Simulation summary

YAgSn (P-62m, hexagonal), (11-21)-oriented surface
functional: DFT (r2SCAN)
surface energy: 1.07 J/m2

Co2Ta9S6 (P-62m, hexagonal)
functional: DFT (PBEsol)
net magnetic moment: 0.00 μB/atom

Na3LiGa4Se6 (C2/m, monoclinic)
functional: hybrid DFT (HSE06)
theoretical least direct gap: 2.23 eV
theoretical band gap with spin-orbit coupling: 2.19 eV

Zr3Ta2C5 (R-3m, rhombohedral)
functional: r²SCAN+rVV10
bulk modulus: 277 GPa

Y2SiO5 (C2/c, monoclinic), elements: metals
functional: DFT (r2SCAN)
energy of the cheapest swap of two unlike atoms: 3.93 eV

Ni2PtGa (P4/mmm, tetragonal), (111)-oriented surface
functional: DFT (r2SCAN)
adsorption energy of H by r2SCAN: -0.67 eV

Zr4BN (Imma, orthorhombic)
functional: DFT (PBEsol)
density: 6.31 g/cm³
energy above competing phases: 80 meV/atom
states at Fermi level: 0.34 per eV per atom

LiRuIn2 (Fm-3m, cubic)
functional: DFT (r2SCAN)
theoretical band gap: 0.00 eV

ScIrSb (F-43m, cubic)
functional: r²SCAN+rVV10
density: 9.58 g/cm³
energy above competing phases: -68 meV/atom
cohesive energy: 5.82 eV/atom
states at Fermi level: 0.81 per eV per atom

double perovskite Ca2MgWO6
functional: DFT (r2SCAN)
depth of the self-trapped electron's level: 1.53 eV
electron self-trapping energy: 0.54 eV

Ba2PtO3 (Immm, orthorhombic)
functional: r²SCAN+rVV10
formation energy: -2.25 eV/atom

Mn2Co3Ga (Cmmm, orthorhombic)
functional: DFT (r2SCAN)
density: 8.57 g/cm³
energy above competing phases: 45 meV/atom
cohesive energy: 4.08 eV/atom
states at Fermi level: 0.57 per eV per atom

Cu2SnSeS2 (Cc, monoclinic)
functional: the study of doping limits (r²SCAN, against HSE06's band edges)
p-type doping limit above the valence-band top: -0.45 eV
n-type doping limit below the conduction-band bottom: -0.263 eV

PtGeSe (Pca21)
functional: HSE06+D3
net magnetic moment: 0.00 μB/atom

Ba6ZrS8 (Fm-3m)
functional: hybrid DFT (HSE06)
theoretical least direct gap: 3.16 eV
theoretical band gap with spin-orbit coupling: 3.12 eV

Mn3TeO6 (R-3, rhombohedral)
functional: HSE06 (on a learned potential's structures, which DFT didn't relax again where its forces were small, with any size correction from that potential's own relaxations, and in HSE06's lattice)
migration barrier for interstitial Cu along the easiest path, by HSE06: 0.455 eV

Sr3Ga2O6 (R-3c, rhombohedral), pH: 7
functional: a Pourbaix diagram (r²SCAN, with tabulated energies of ions and oxides)
driving force to decompose in water at pH 7 and 1.23 V: 0.48 eV per atom
share of its atoms other than O and H that dissolve or leave as gas at pH 7 and 1.23 V: 60 %
volume of the solids with oxygen that it turns into at pH 7 and 1.23 V, over its own: 0.3

Tb5Zn4Tl (R-3m)
functional: DFT (r2SCAN)
remark: 4f moments left out
largest atomic moment: 0.06 μB
magnetisation: 0.03 T
size of the spin polarisation at Fermi level: 3 %

Zn3In2Te6 (C2), (100) surface
functional: r²SCAN+rVV10
surface energy: 0.48 J/m2

Sr3(BO3)As (P63/mmc)
functional: hybrid DFT (HSE06)
theoretical least direct gap: 2.96 eV
theoretical band gap with spin-orbit coupling: 2.76 eV

clinopyroxene CaFeSi2O6
functional: hybrid DFT (HSE06)
formation energy: -2.76 eV/atom
measured: formation enthalpy -2839 kJ/mol (clinohedenbergite, 298 K, assessed, adjusted to phase-equilibrium data)

orthorhombic Ca2Si
functional: r²SCAN+rVV10
formation energy: -0.56 eV/atom
measured: formation enthalpy -168 kJ/mol, or -0.5804 eV/atom (powder, 298 K, Knudsen effusion mass spectrometry and microbalance)

CaIr2GaGe (I4mm, tetragonal)
functional: DFT (r2SCAN)
shear modulus: 62 GPa
Young's modulus: 160 GPa

CsCuS4 (P2_12_12_1, orthorhombic)
functional: r²SCAN+rVV10
elongation of the equilibrium shape: 1.53
flatness of the equilibrium shape: 1.17
share of the equilibrium shape on its main form of face: 41 %
mean surface energy of the equilibrium shape: 0.31 J/m²
formation energy of a 5 nm particle: -0.486 eV per atom

HfTi2N2 (Immm, orthorhombic), (011)-oriented surface
functional: r²SCAN+rVV10
work function: 3.75 eV

Li2CuIn2 (R-3m, rhombohedral), (01-12)-oriented surface
functional: DFT (r2SCAN)
surface energy: 0.67 J/m2

Sc5S6 (C2/m)
functional: r²SCAN+rVV10
theoretical band gap: 0.00 eV

CaCd2O3 (P-3m1)
functional: DFT (r2SCAN)
formation energy: -1.93 eV/atom

KBa7W8O32 (P1)
functional: B3LYP
largest atomic moment: 0.50 μB
magnetisation: 0.01 T

Sr2Ta2O7 (Cmcm)
functional: DFT (r2SCAN)
net magnetic moment: 0.00 μB/atom

Mg2NiIrO6 (R3, rhombohedral), neutral point defect V_O, under oxygen-rich conditions
functional: DFT (r2SCAN)
formation energy: 3.16 eV

CeNiGe (P6_3/mmc, hexagonal)
functional: DFT (r2SCAN)
largest atomic moment: 0.41 μB
magnetisation: 0.00 T
lead of parallel spins over the best other order: -3 meV per magnetic atom